compound	space group	system	method	remark	result	lab value
Sr2HfZrF12	C222	-	HSE06 hybrid DFT	-	calculated band gap 8.88 eV	-
TiZnAl	P63/mmc	+2% uniaxial strain along [1-100]	r2SCAN meta-GGA	doubtful	density of states within about 0.2 eV of the Fermi level 0.476 states/eV per atom	-
C14H10N4O4	P-1	-1.6% uniaxial strain along [100]	r2SCAN+D3(BJ)	-	lattice constant a 3.568 Å; lattice constant b 7.529 Å; lattice constant c 12.34 Å; density 1.543 g/cm³; mean distance to the nearest neighbour 1.139 Å; shortest distance from C to its first shell of neighbours 1.079 Å	C14H10N4O4 (P-1): a = 3.684, b = 7.582, c = 12.451 Å (single crystal, 298 K, single-crystal X-ray diffraction, on the paper's own axes)
Nb<sub>2</sub>NiSe<sub>6</sub>	C2/m	-	HSE06 hybrid DFT	-	density of states within about 0.2 eV of the Fermi level 0.143 states/eV per atom	-
Ag<sub>4</sub>Mo	I4/m	-	PBEsol+SOC	-	calculated band gap 0.00 eV	-
Al<sub>3</sub>Y<sub>2</sub>LaO<sub>9</sub>	Cm	-	r2SCAN meta-GGA	-	energy of formation -3.42 eV per atom	-
RbDySe<sub>2</sub>	R-3m	-	DFT (PBEsol)	-	energy of formation -1.70 eV per atom	-
V4AlSn	I422	-	HSE06 hybrid DFT	-	density of states within about 0.2 eV of the Fermi level 0.402 states/eV per atom; shear modulus (Hill average) 48.59 GPa; Young's modulus (Hill average) 129.9 GPa; elastic constant C11 167.9 GPa; elastic constant C12 123.0 GPa; elastic constant C13 83.30 GPa	-